First-principles data

* HfN in No. 194: r²SCAN+rVV10 calculated VBM–CBM gap 0.00 eV; vs experiment: HfN (Fm-3m): band gap 0 eV (a metal, no gap)
* L12-ordered PdFe₃: DFT (PBE) (remark: without LO-TO splitting) maximum zone-center phonon frequency (no LO-TO splitting) 293 cm⁻¹